We ran PBEsol on half-Heusler ScRhTe and found that its mean atomic volume is 20.1 Å³/atom.

We ran LDA on CsNa₂YCl₆ (cesium sodium yttrium chloride) in R3 and found that its mean atomic volume is 26.8 Å³/atom.

Measurements on MoNi4 (I4/m) find a volume of 11.66 Å³/atom (diffraction). When intermetallic MoNi₄ in R3̄m is calculated with EAM (force field), the mean atomic volume is 12.1 Å³/atom.

Experiment gives unstrained I (Cmce) a volume of 42.63 Å³/atom (diffraction). When I in P2/c (+1% biaxial strain in the (001) plane) is calculated with rVV10, the mean atomic volume is 42.6 Å³/atom.

We ran PBEsol on BaPdGe3 in I4mm (-3% uniaxial strain along [110]) and found that its mean atomic volume is 20.9 Å³/atom.

We ran MS2 on Mo2Ru3Al in P4/mmm and found that its mean atomic volume is 14.0 Å³/atom.

We ran MS1 on CuNiH₃ (copper nickel hydride) in Pm3̄m and found that its mean atomic volume is 6.5 Å³/atom.

We ran r2SCAN on intermetallic RhCu₂Zn₄ in I4/mmm and found that its mean atomic volume is 14.2 Å³/atom.

We ran MACE-MPA-0 (machine-learned potential) on ZrRuNiMg in F-43m and found that its mean atomic volume is 15.9 Å³/atom.

When MgZn₃Se₂STe in Cm is calculated with r2SCAN, the mean atomic volume is 24.2 Å³/atom.

When Gd₃ScO (gadolinium scandium oxide) in Pm3̄m (biaxially strained by -1.2% in the (001) plane) is calculated with MACE-MPA-0 (machine-learned potential) (remark: not the ground state), the mean atomic volume is 23.5 Å³/atom.

As measured, GeTe (Fm-3m) has a volume of 26.81 Å³/atom (diffraction). We ran r2SCAN on rhombohedral germanium telluride and found that its mean atomic volume is 27.9 Å³/atom.

When SnO2 (P42/mnm) is measured, the volume is 11.97 Å³/atom (diffraction). We ran PBEsol on tin dioxide (SnO₂) in Cc and found that its mean atomic volume is 22.2 Å³/atom.

We ran PBEsol on intermetallic ZrRhNiGa in F4̄3m and found that its mean atomic volume is 14.7 Å³/atom.

We ran PBEsol on CsRb₂BiF₆ (cesium rubidium bismuth fluoride) in R3 and found that its mean atomic volume is 22.8 Å³/atom.

When AlGeSi₆ in R3 is calculated with PET-OMat-S (machine-learned potential), the mean atomic volume is 19.2 Å³/atom.

In experiments on unstrained BaBr2 (Pnma), the volume is 33.90 Å³/atom (diffraction). We ran LDA on hexagonal barium bromide (-1.5% uniaxial deformation along [11̄00]) and found that its mean atomic volume is 31.3 Å³/atom.

When Nb3V2Zn in Cmmm is calculated with HSE06 (remark: doubtful: it relaxed to a cell whose proportions differ from the given one's by over 8%), the mean atomic volume is 15.9 Å³/atom.

We ran PET-OMat-S (machine-learned potential) on Sr₂AgP (strontium silver phosphide) in R3̄m and found that its mean atomic volume is 33.5 Å³/atom.

Experimentally, unstrained CaSnO3 (R-3) has a volume of 13.29 Å³/atom (diffraction). When ilmenite-type calcium stannate (-2% uniaxial deformation along [112̄0]) is calculated with CAM-B3LYP, the mean atomic volume is 13.3 Å³/atom.

We ran PBEsol on Ga₅AlP₂As₄ in R3 (+3.6% uniaxial deformation along [11̄00]) and found that its mean atomic volume is 22.2 Å³/atom.

We ran PBEsol on CsKHgF₆ (cesium potassium mercury fluoride) in P3m1 (remark: doubtful: two programs disagree under PBEsol) and found that its mean atomic volume is 17.9 Å³/atom.

We ran LDA on intermetallic PdAl₂ in Fm3̄m and found that its mean atomic volume is 16.6 Å³/atom.

When RaPbSe₂ (radium lead selenide) in R3̄m is calculated with optB88-vdW, the mean atomic volume is 34.5 Å³/atom.